{"formula": "Li2MnSnSe4", "sg": "I-4", "case": "-1.5% biaxial strain in the (001) plane", "xc": "SCAN", "largest on-site spin moment [Bohr magnetons]": 4.387}
{"formula": "Ag4SiGeS6", "sg": "Cm", "xc": "GGA-PBEsol", "DOS near EF (about ±0.4 eV) [states/eV per atom]": 0.115}
{"formula": "CsKO₂", "sg": "C2/c", "xc": "r²SCAN", "formation energy per atom [eV atom⁻¹]": -1.13}
{"formula": "zinc selenide", "sg": "P6₃/mmc", "xc": "rev-vdW-DF2", "atomic volume [Å^3/atom]": 19.5, "measured": "ZnSe (F-43m): volume = 22.55 Å³/atom (diffraction)"}
{"formula": "CaCu₂InS₄", "sg": "I4̄2m", "xc": "HSE", "DOS near EF (about ±0.2 eV) [states/eV per atom]": 0.205, "G_Hill [GPa]": 24.60, "isotropic Young's modulus in the Voigt–Reuss–Hill (VRH) scheme [GPa]": 65.24, "elastic stiffness coefficient c11 [GPa]": 131.4, "elastic stiffness coefficient c12 [GPa]": 59.87, "elastic stiffness coefficient c13 [GPa]": 33.13}
{"formula": "hcp cobalt", "sg": "P6₃/mmc", "xc": "TASK", "calculated band-gap energy [eV]": 0.00, "measured": "band gap = 0 eV (a metal, no gap)"}
{"formula": "RuAl₅", "sg": "P3̄m1", "xc": "HSE", "DOS near EF (about ±0.2 eV) [states/eV per atom]": 0.327}
{"formula": "NaLiCoSnO4", "sg": "P2/m", "xc": "SOGGA", "calculated band-gap energy [eV]": 0.00}
{"formula": "Y₂CN₂O₂", "sg": "P6₃/mmc", "xc": "HSE", "calculated band-gap energy [eV]": 5.11}
{"formula": "AgHg2GaTe4", "sg": "I-42m", "xc": "r²SCAN", "remark": "without LO-TO splitting", "maximum zone-center phonon frequency (no LO-TO splitting) [cm⁻¹]": 192}
{"formula": "Hg2SeTe", "sg": "R3m", "case": "on the lattice of Cd2SeTe", "xc": "r²SCAN", "remark": "without LO-TO splitting", "maximum zone-center phonon frequency (no LO-TO splitting) [cm⁻¹]": 171}
{"formula": "silver hexafluoroantimonate", "sg": "R3̄", "case": "at 12 GPa", "xc": "r²SCAN", "calculated lowest direct bandgap [eV]": 2.145}
{"formula": "VW₂MoSi₈", "sg": "P4/mmm", "xc": "r²SCAN", "atomic volume [Å^3/atom]": 13.2}
{"formula": "Rb₂TeF₄Br₂", "sg": "I4/mmm", "xc": "HSE12", "atomic volume [Å^3/atom]": 28.4}
{"formula": "LaLu₂Cu", "sg": "P4mm", "xc": "HSE", "DOS near EF (about ±0.4 eV) [states/eV per atom]": 1.017}
{"formula": "TaGa₂Al₃", "sg": "P4̄m2", "case": "on the lattice of HfGa2Al3", "xc": "GGA-PBEsol", "remark": "without LO-TO splitting", "maximum zone-center phonon frequency (no LO-TO splitting) [cm⁻¹]": 312}
{"formula": "ZrSnS₂Se₂", "sg": "C2/m", "xc": "r²SCAN+rVV10", "length of lattice vector a [Å]": 6.453, "lattice parameter b [Å]": 3.727, "lattice constant c [Å]": 12.07, "ρ_calc [g/cc]": 4.940, "mean distance to the closest neighbouring atom [Å]": 2.634, "average distance from Zr to its 6 nearest neighbors [Å]": 2.679}
{"formula": "HfZr2Ru3", "sg": "P4/mmm", "xc": "LDA", "DOS near EF (about ±0.2 eV) [states/eV per atom]": 0.302}
{"formula": "Ni3Sn", "sg": "P63/mmc", "case": "+2.4% uniaxial strain along [1-100], other dimensions held", "xc": "HSEsol+SOC", "calculated band-gap energy [eV]": 0.00, "measured": "unstrained Ni3Sn (P63/mmc): band gap = 0 eV (metallic, no gap)"}
{"formula": "strontium scandate", "sg": "C2/m", "xc": "r²SCAN", "calculated lowest direct bandgap [eV]": 4.085}
{"formula": "Pt2Ni2GeSi", "sg": "P4mm", "xc": "r²SCAN", "length of lattice vector a [Å]": 3.594, "lattice constant c [Å]": 6.091, "ρ_calc [g/cc]": 12.84, "mean distance to the closest neighbouring atom [Å]": 2.343, "average distance from Pt to its 13 nearest neighbors [Å]": 2.810}
{"formula": "GaB₂NP₂", "sg": "P3m1", "case": "on the lattice of GaB2NAs2", "xc": "r²SCAN", "mean distance to the closest neighbouring atom [Å]": 1.889, "mean first-shell distance ⟨R⟩ for the P site [Å]": 2.044}
{"formula": "PtIr₃Ge₂Si₂", "sg": "Amm2", "xc": "BLYP", "DOS near EF (about ±0.2 eV) [states/eV per atom]": 0.514}
{"formula": "CrSnO2", "sg": "P63/mmc", "case": "-0.75% biaxial strain in the (11-20) plane", "xc": "PET-OMat-S (machine-learned potential)", "strain energy [meV/atom]": 1.340, "mean in-plane stress σ∥ (positive = tensile) [GPa]": -2.185}